DFT results

Formula & Symmetry & System & Theory & Remark & Result & experiment \\
\hline
Sc5Cu9Se12 & Cm & temperature: 300, bands: hse06, carriers: electrons, doping: 19 & r²SCAN's bands fitted to HSE06's (with spin-orbit coupling) & - & HSE06+SOC band gap of the bands used 0.76 eV & - \\
InNd2N3 & Pnma & - & DFT (r2SCAN) & - & ρ 7.92 g/cc; energy above the convex hull of competing phases 65 meV/atom & - \\
Au4HfSc (1 1 2) surface & P4/mmm & - & DFT (r2SCAN) & - & surface energy γ 1.6 J/m^2 & - \\
NaLaZr2N4 & R-3m & temperature: 300, bands: hse06, carriers: electrons, doping: 19 & r²SCAN's bands fitted to HSE06's (with spin-orbit coupling) & - & HSE06+SOC band gap of the bands used 2.01 eV & - \\
Sc4HO2 & P-42m & - & r²SCAN+rVV10 & - & average volume per atom 16 Å^3/atom & - \\
Bi4Sc4Ca3 & Immm & - & DFT (r2SCAN) & - & shear modulus μ 25 GPa; modulus of elasticity in tension 65 GPa & - \\
VNi2O4F & P21/c & - & r²SCAN+U & - & ΔHf -1.9 eV atom⁻¹ & - \\
Al2Zn2CaGe2 & P-3m1 & - & DFT-PBEsol & - & average volume per atom 20 Å^3/atom & - \\
CdAg2SiTe4 & I-4 & temperature: 600, bands: hse06, carriers: holes, doping: 19 & perturbation theory (r²SCAN) & - & ε∞ (AMSET input) 9.0 & - \\
β-Ga2O3 & C2/m & - & AMSET (r²SCAN's bands fitted to HSE06's, with spin-orbit coupling) & - & n-type carrier mobility at room temperature computed with AMSET 209 cm²/Vs; n-type PF_max at room temperature calculated with AMSET 3.5 μW/(cm K²); AMSET thermopower at n = 10¹⁹ cm⁻³ and T = 300 K -120 μV K⁻¹; ZT at optimal n-type doping (T = 300 K, assumed κL) 0.09; AMSET electron mobility along the second-best axis at room temperature 207 cm²/Vs; polar optical phonon scattering rate of electrons in the pure crystal at room temperature 29.2 per ps & electron mobility 184 cm²/(V s) (β) \\
Ga2Zn15Y2 & R-3m & - & DFT (r2SCAN) & - & total magnetic moment per atom 0.0 μB/atom & - \\
Cu5S2Cl3 & Cm & - & DFT (r2SCAN) & - & minimum principal-axis plasma energy ħω_p,min 1.31 eV; ωp,mid/ωp,max (principal values) 0.76; flat-surface solar absorptance 68 %; visible light transmittance of a film 200 nm thick 14 %; plasmonic FOM (−Re ε/Im ε) at 555 nm 0.00; optical reflectivity at a wavelength of 555 nm 7 % & - \\
LiNa2K3AsP17 & P1 & - & hybrid DFT (HSE06) & - & average volume per atom 26 Å^3/atom & - \\
Ga2Mg3Sb2TeSe2 & Imm2 & - & r²SCAN+rVV10 & - & ΔHf -0.8 eV atom⁻¹ & - \\
Sr4GeSiB4O14 & P1 & - & r²SCAN, of the electrons alone, at long wavelengths & - & birefringence magnitude 0.038; real part of the refractive index 1.712 & - \\
Mn3Tb4GeO14 (0001) surface & R-3m & - & r²SCAN+rVV10 & may be polar & surface energy γ 1.8 J/m^2 & - \\
HgSrO2 & R-3m & - & hybrid DFT (HSE06) & - & computed Eg^dir 4.23 eV & - \\
NpWO6 & R-3 & - & r²SCAN+U & - & site magnetic moment (max.) 1.01 Bohr magnetons; spontaneous magnetization 0.00 T; E(lowest non-FM order) − E(FM) -3 meV per magnetic atom & - \\
SnCd5Li6Sb4 (2 0 1) surface & P1 & - & r²SCAN+rVV10 & - & surface energy γ 0.5 J/m^2 & - \\
IrPS & P213 & - & hybrid DFT (HSE06) & - & computed Eg^dir 3.19 eV; computed band gap in the presence of spin-orbit coupling 2.62 eV & - \\
HfSiTe & P4/nmm & - & DFT (r2SCAN) & - & total magnetic moment per atom 0.0 μB/atom & - \\
CdSe & Fm-3m & - & r²SCANh & - & average volume per atom 23 Å^3/atom & CdSe (P63mc): volume 28.05 Å³/atom (diffraction) \\
In3AsS3 & Cm & - & perturbation theory (r²SCAN) & - & ε∞ (AMSET input) 6.6 & - \\
GeSiO4 (0 1 0) surface & Cmmm & - & DFT (r2SCAN) & - & surface energy γ 1.3 J/m^2 & - \\
Pd2Li5As (0 0 1) surface & P4/mmm & - & DFT (r2SCAN) & - & work function φ 2.5 eV & - \\
Lu3As2Se & Immm & - & r²SCAN, from the Fermi surface & - & directionally averaged Drude plasma energy 4.45 eV & - \\
perovskite-type Rh3YB (1 1 0) surface & Pm-3m & - & r²SCAN+rVV10 & - & work function φ 4.1 eV & - \\
CoYC & P42/mmc & - & DFT (r2SCAN) & - & shear modulus μ 68 GPa; modulus of elasticity in tension 175 GPa & - \\
ScLaSb2 & R-3m & spin-orbit: if heavy & Eliashberg theory (on r²SCAN's linear response, with PBEsol's spin-orbit correction) & - & r2SCAN-based isotropic Migdal–Eliashberg critical temperature corrected for spin-orbit interaction where applicable 0.0 K; anisotropic Eliashberg Tc with the r2SCAN functional (incl. SOC correction, if any) 0.0 K; EPC constant λ (r2SCAN, SOC-corrected where applicable) 0.10; logarithmic average phonon frequency ω_log in r2SCAN, including any spin-orbit correction 15.0 meV; r2SCAN electronic specific heat coefficient γ, including any spin-orbit correction 1.30 mJ/(mol K²); product λ⟨ω²⟩ of EPC constant and mean square phonon frequency 30 meV² & - \\
Tm11S14 & Cm & - & r²SCAN, from the Fermi surface & - & directionally averaged Drude plasma energy 2.56 eV & - \\
Al4SiCN4 & Cmc21 & - & hybrid DFT (HSE06) & - & computed Eg^dir 4.59 eV; ρ 3.27 g/cc; energy above the convex hull of competing phases 22 meV/atom & - \\
GaNi2RbO6 & C2/m & - & r²SCAN+U & - & average volume per atom 14 Å^3/atom & - \\